- bixbyite indium(III) oxide [Ia-3]: MACE-MPA-0 (machine-learned potential) ΔEf -1.75 eV per atom [expt.: formation enthalpy = -925.79 kJ/mol (cubic, 298.15 K)]
- CrMn2Si [P4/mmm]: DFT (PBEsol) cell length a 2.784 Å, lattice constant c 5.486 Å, volumetric mass density 7.419 g/cm3, average distance from each atom to its closest neighbor 2.398 Å, minimum distance between any two atoms 2.396 Å
- PuO2 [Fm-3m], neutral O vacancy, 24-atom cell: DFT (PBEsol) total magnetic moment per cell 34 Bohr magnetons, maximum spin magnetic moment on a single atom 3.842 Bohr magnetons
- NbRh [P4/mmm], point defect Sb_Rh, 1 in 16: PET-OMat-S (machine-learned potential) ΔE_sub 0.34 eV
- ScHfN2 [P4/mmm], (110)-oriented surface, 6.7 Å film: DFT (r2SCAN) average distance from each atom to its closest neighbor 2.207 Å, film thickness (nucleus to nucleus) 4.537 Å, minimum distance between any two atoms 2.127 Å
- Cu2Sn3, thin (0001)-oriented layer, about 13 Å thick: hybrid DFT (HSE06) DOS near EF (about ±0.2 eV) 0.428 states/eV per atom
- CaNbRh2, thin (110)-oriented layer, about 9 Å thick (on the ordered crystal's own axes), with Sr for the outermost Ca: hybrid DFT (HSE06) calculated energy band gap 0.00 eV
- Pd3Al [Pm-3m]: DFT (r2SCAN) mean atomic volume 14.5 A^3/atom
- In2Ga2As3Sb [Cm], (010) surface, 10.6 Å film: HSEsol calculated energy band gap 1.18 eV
- ZnP2 [Pna21], (100) surface, 18.4 Å film: MS-PBEl CBM depth below vacuum 3.26 eV
- Y3Ag2In [P4/mmm], (110)-oriented surface, 5.1 Å film: DFT (PBEsol) DOS near EF (about ±0.2 eV) 1.386 states/eV per atom
- Sc4RuPd3 [P4/mmm], point defect Ni_Ru, 1 in 4: DFT (r2SCAN) DOS near EF (about ±0.4 eV) 0.552 states/eV per atom
- LiAgPb2Te2F2 [P-4m2]: hybrid DFT (HSE06) volumetric mass density 7.610 g/cm3, average distance from each atom to its closest neighbor 2.710 Å, average distance between Ag and its 8 nearest neighbours 2.934 Å, average distance between Li and its 8 nearest neighbours 2.934 Å
- MgCrP2O7 [C2], point defect As_P, 12.5% As: vdW-DF total magnetic moment per cell 16 Bohr magnetons, maximum spin magnetic moment on a single atom 3.708 Bohr magnetons
- KNdS2 [R-3m]: DFT (PBEsol) cell length a 4.120 Å, lattice constant c 21.66 Å, volumetric mass density 3.873 g/cm3, average distance from each atom to its closest neighbor 2.898 Å, average distance between Nd and its 6 nearest neighbours 2.799 Å [expt.: a = 4.163 Å (single crystal, single-crystal X-ray diffraction)]
- copper germanium selenide [P31m], point defect Bi_Ge, 1 in 6: r²SCAN+SOC DOS near EF (about ±0.4 eV) 0.388 states/eV per atom
- scheelite-type lutetium orthovanadate, (101)-oriented surface, 9.0 Å film: DFT (r2SCAN) surface energy γ 1.12 J m⁻²
- Cd2Zn2S3Se [Amm2], point defect I_S (site 2 of 2), 1 in 12: BEEF-vdW (remark: doubtful: it includes the strain energy of another functional's geometry) ΔE_sub 1.42 eV
- Sc5Te8 [C2/m], point defect Vac_Sc[0] (site 1 of 3), 26-atom cell: DFT (r2SCAN) average outward movement of the atoms coordinating the defect site 0.005 Å, max. displacement of host atoms 0.141 Å
- Ta8Pt [Fmmm], (001)-oriented surface, 20.5 Å film: DFT (r2SCAN) vacuum work function 4.79 eV
- AgCu3Al6 [P3m1]: DFT (LDA) DOS near EF (about ±0.4 eV) 0.289 states/eV per atom
- NbW6Mo5 [Immm], (001)-oriented surface, 13.4 Å film: DFT (r2SCAN) surface energy γ 3.30 J m⁻²
- chrome carbide [R-3c]: DFT (LDA) calculated energy band gap 0.00 eV [expt.: Cr3C2 (Pnma): band gap = 0 eV (metallic, no gap)]
- VRh2Ga [I4/mmm], (100)-oriented surface, 3.9 Å film: PBEsol+DMFT largest local d moment surviving at long times in the paramagnet 1.013 Bohr magnetons, max. instantaneous d moment 2.080 Bohr magnetons, quasiparticle mass enhancement 1.906
- Li3AgO4 [Pmmm]: DFT (r2SCAN) mean atomic volume 12.2 A^3/atom
- MgSnIn4Se8 [R3m], point defect Vac_Se[0] (next to 3 In and 1 Sn), 28-atom cell, from the pure elements: hybrid DFT (HSE06) (remark: doubtful: it includes the strain energy of another functional's geometry) formation energy E_f 0.76 eV
- Rb3OI [P63/mmc], (11-20)-oriented surface, 15.4 Å film: MACE-MPA-0 (machine-learned potential) surface energy γ 0.10 J m⁻²
- Ge3Si [P3], point defect Sb_Si (site 1 of 3), 11.1% Sb: hybrid DFT (HSE06) calculated maximum bandgap in the neighbourhood of the Fermi energy 0.537 eV, calculated energy of the lowest unoccupied state relative to the highest occupied state 0.000 eV
- Ba2AuSb [Fm-3m], (110) surface, 8.6 Å film: DFT (PBEsol) ionisation energy 3.16 eV
- BaSrGe3 [Cmcm], (001)-oriented surface, 8.4 Å film: DFT (PBEsol) DOS near EF (about ±0.2 eV) 0.444 states/eV per atom
- Zr3TiMoC4 [Cm]: PBEsol+DMFT (remark: doubtful: differences from other cells or methods may come from unequal k-meshes, smearings or other settings) quasiparticle mass enhancement 1.074
- Fr5AgSb2 [R-3m]: DFT (r2SCAN) cell length a 6.631 Å, lattice constant c 30.86 Å